Computed values

Ge$_5$Si (Imm2, orthorhombic); SevenNet-0 (machine-learned potential); mean atomic volume: 23.0 A^3/atom
AgMg$_2$Pt (Fm-3m, cubic); WC; mean atomic volume: 16.5 A^3/atom
Ta4CuAl3 (P3m1); r²SCAN+SOC; mean atomic volume: 16.6 A^3/atom
Si4GeSn3 (R3m); GFN1-xTB (tight binding); mean atomic volume: 26.0 A^3/atom
Zr2Pd2AlSb (I-42d); HSE06; mean atomic volume: 20.4 A^3/atom
BaCdO2 (P3121); r²SCAN+rVV10; mean atomic volume: 19.3 A^3/atom [experimental value: BaCdO2 (Pnma): volume = 16.86 Å³/atom (diffraction)]
Hf$_5$Sn$_2$Ti (I4/mmm, tetragonal); r²SCAN+SOC; mean atomic volume: 20.9 A^3/atom
MnO$_3$Pt (R-3, rhombohedral); MACE-MPA-0 (machine-learned potential); mean atomic volume: 11.9 A^3/atom
Al$_3$As$_3$In$_2$P$_2$ (Imm2, orthorhombic), at 8 GPa; PBEsol; mean atomic volume: 21.7 A^3/atom
STi$_3$ (R-3c, rhombohedral); mBEEF; mean atomic volume: 16.9 A^3/atom
Ge$_2$Se$_6$Sn (C2/c, monoclinic); r2SCAN; mean atomic volume: 29.2 A^3/atom
Se$_3$Sr$_2$ (I4$_1$md, tetragonal), at 1 GPa; r2SCAN; mean atomic volume: 27.7 A^3/atom
Al$_2$NiPt (P4/mmm, tetragonal); LAK; mean atomic volume: 13.4 A^3/atom
MoRu$_9$W$_2$ (P-3m1, trigonal); mBEEF; mean atomic volume: 13.8 A^3/atom
chalcopyrite As$_2$CdSn (I-42d, tetragonal); PET-OMat-S (machine-learned potential); mean atomic volume: 29.6 A^3/atom
Ga$_3$InP$_4$ (R3m, rhombohedral); PET-MAD-S 1.6 (machine-learned potential); mean atomic volume: 21.6 A^3/atom
Mg2CoZn2Hg (C2/m); PBEsol; mean atomic volume: 16.1 A^3/atom
Ti2CAs (P63/mmc); rev-vdW-DF2; mean atomic volume: 13.3 A^3/atom
BaBiBrCa (R-3m, rhombohedral); LDA; mean atomic volume: 36.4 A^3/atom
HfSe (P-6m2, hexagonal); HSE12; mean atomic volume: 18.8 A^3/atom
AlAsGaN (Pmn2$_1$, orthorhombic); vdW-DF3-opt2; mean atomic volume: 15.8 A^3/atom
AuMoRu (Fmm2, orthorhombic); HSE06; mean atomic volume: 15.5 A^3/atom
Pb$_2$SSnTe$_2$ (Imm2, orthorhombic); PET-OMat-S (machine-learned potential); mean atomic volume: 31.9 A^3/atom
Rh$_5$Sn$_3$ (Cmmm, orthorhombic); PET-OMat-S (machine-learned potential); mean atomic volume: 16.4 A^3/atom
Cu$_6$GaGe (P-6m2, hexagonal); r²SCAN+SOC; mean atomic volume: 12.3 A^3/atom
MgTi (P4/nmm, tetragonal); r²SCAN+D3(BJ)-ATM; mean atomic volume: 19.1 A^3/atom
inverse Heusler Mn$_2$RuSn (F-43m, cubic), -1.5% biaxial strain in the (111) plane; PBEsol (remark: doubtful); mean atomic volume: 13.7 A^3/atom
Pd$_5$Pt (P4/mmm, tetragonal); PBEsol; mean atomic volume: 14.6 A^3/atom
TiP2S6 (R3); r²SCAN+D3(BJ); mean atomic volume: 21.9 A^3/atom [experimental value: TiP2S6 (Fdd2): volume = 24.13 Å³/atom (diffraction)]
Al$_8$CuIr$_3$ (P422, tetragonal); PBEsol; mean atomic volume: 15.5 A^3/atom
InPd$_3$ (Pm-3m, cubic), +1.5% biaxial strain in the (111) plane; PBEsol; mean atomic volume: 15.9 A^3/atom
S$_3$SeSnZr (P3m1, trigonal); rev-vdW-DF2; mean atomic volume: 23.6 A^3/atom